Calculated properties

## AgSnCu2 (P-6m2)
PBE results
lowest optical phonon frequency at Γ (imaginary shown as negative): 77.89 cm-1

## ordered Hf0.25Ti0.75O2 (Pmmm), uniaxial [010] strain of +1.6%
GFN1-xTB (tight binding) results
volume per atom: 10 Å³/atom

## B20 CoSi (P213)
RPBE results
volume per atom: 11 Å³/atom

## Ga3In4As7 (R3m), R3m ordered phase, 14% dissimilar pairs
PBE results
formation energy from the elements: -0.3 eV per atom

## ordered Hg0.5Zn0.5Te (P3m1)
PBE+D3 results
volume per atom: 32 Å³/atom

## ordered In0.5Al0.5N (P3m1), under biaxial strain of +1% in the (0001) plane
LDA results
lowest optical phonon frequency at Γ (imaginary shown as negative): 148.9 cm-1

## cubic PbCsCl3 (Pm-3m), under biaxial strain of +1.6% in the (001) plane
PBE results
crystal density: 3.846 g/cc
nearest-neighbor distance averaged over all atoms: 3.117 angstrom
shortest Cs nearest-neighbour distance: 4.071 angstrom
longest Cs bond length in the first coordination shell: 4.113 angstrom
strain along the (001) plane normal: -0.502 %
lab value: unstrained PbCsCl3 (cubic perovskite, Pm-3m): density 4.168 g/cm³ (323 K, X-ray)

## spinel Rh2MnO4, applied [001]–[110] shear of +2.25%
PBE results
nearest-neighbor distance averaged over all atoms: 2.051 angstrom
shortest O nearest-neighbour distance: 2.040 angstrom
longest O bond length in the first coordination shell: 2.073 angstrom

## La2RuAlO6 (P4/mmm)
rSCAN results
calculated bandgap: 0.0 eV

## ordered Zr0.25Hf0.5Ti0.25Se2 (C222)
PBEsol results
mean density of states in a window of roughly ±0.4 eV centred on EF: 0.230 states/eV per atom

## ordered Mg0.75Zn0.25O (P4/mmm), uniaxial [001] strain of -2.4%
PBE results
calculated bandgap: 2.6 eV

## GaAl2N3 (P3m1), +0.5% biaxial strain in the (0001) plane
rSCAN results
calculated min. direct gap: 3.386 eV
lab value: GaAl2N3 (alloy, P63mc): band gap 4.87 eV (film, optical transmittance and reflectance)

## SnGaFe6 (P-6m2), treated as non-magnetic
PBEsol results
volume per atom: 12 Å³/atom

## TiGeN2O (Cc), applied [001]–[100] shear of +1.5%
r2SCAN results
hole conductivity effective mass (directional harmonic mean): 2.061 m₀
strain energy Es: 0.281 meV per atom
shear stress σs: 0.388 GPa

## Mn4Rb2O9 (P42/m)
PBE+U results
volume per atom: 16 Å³/atom

## MgH2SO5 (C2/c)
PBEsol results
lowest optical phonon frequency at Γ (imaginary shown as negative): 73.53 cm-1

## MnNbS4 (Amm2), +0.8% biaxial strain in the (100) plane
rev-vdW-DF2 results
mean density of states in a window of roughly ±0.4 eV centred on EF: 0.492 states/eV per atom
maximum local spin moment: 2.419 Bohr magnetons
average of the two in-plane principal stresses (tension taken as positive): 1.383 GPa

## WV (Cmmm), under biaxial strain of -4.5% in the (001) plane
PBE results
volume per atom: 14 Å³/atom

## perovskite SnBaO3
WC results
volume per atom: 14 Å³/atom
lab value: volume 13.87 Å³/atom (diffraction)

## Ni6FeMn (P4/mmm)
PBEsol results
volume per atom: 11 Å³/atom

## YLuO3 (P-3m1)
RPBE results
hole conductivity effective mass (directional harmonic mean): 1.152 m₀

## ordered Sc0.8Al0.2N (I4/mmm), uniaxial [100] strain of +1%
PBE results
c-axis length: 22.02 angstrom
crystal density: 4.159 g/cc
nearest-neighbor distance averaged over all atoms: 2.150 angstrom
shortest Al nearest-neighbour distance: 2.070 angstrom
longest Al bond length in the first coordination shell: 2.241 angstrom
mean strain normal to the load axis: -0.175 %

## ordered Ga0.5Al0.5As0.5Sb0.5 (P3m1)
PBE results
volume per atom: 27 Å³/atom

## Mn2GaAl2Ge (P4mm), +1.6% biaxial strain in the (001) plane, other dimensions held
MACE-MPA-0 (machine-learned potential) results
strain energy Es: 4.347 meV per atom
average of the two in-plane principal stresses (tension taken as positive): 2.792 GPa

## TiBaO3 (Amm2), -2.4% [100] uniaxial strain, lateral dimensions fixed
PBE results
nearest-neighbor distance averaged over all atoms: 2.058 angstrom
shortest Ba nearest-neighbour distance: 2.773 angstrom
longest Ba bond length in the first coordination shell: 3.086 angstrom

## WC-type NbN (P-6m2)
AM05 results
mean density of states in a window of roughly ±0.2 eV centred on EF: 0.119 states/eV per atom

## Sn2SSe (R-3m)
PBE results
formation energy from the elements: -0.4 eV per atom

## AlRu2Ta (P4/mmm)
SevenNet-l3i5 (machine-learned potential) results
volume per atom: 15 Å³/atom

## Ru4Ir3 (P3m1), +0.75% uniaxial strain along [11-20]
CHGNet 0.3.0 (machine-learned potential) results
strain energy Es: 0.424 meV per atom
tension-positive uniaxial stress: 1.297 GPa

## In3GaSe4 (Pm), -1.2% uniaxial strain along [100]
r²SCAN+D4 results
electron band mass: 0.12 m₀

## beta-AgLi (Pm-3m)
revPBE+D3(BJ) results
mean density of states in a window of roughly ±0.2 eV centred on EF: 0.292 states/eV per atom
Hill-averaged shear modulus GH: 23.89 GPa
E_VRH: 63.59 GPa
elastic stiffness coefficient c11: 75.39 GPa
elastic stiffness coefficient c12: 56.48 GPa
elastic stiffness coefficient c44: 43.60 GPa

## SbSBr (Pnma), +2.4% biaxial strain in the (100) plane, other dimensions held
PBE0@PBE results
calculated min. direct gap: 3.148 eV
lab value: unstrained SbSBr (Pnma): band gap 2.2 eV (single crystal, photoconductivity spectrum)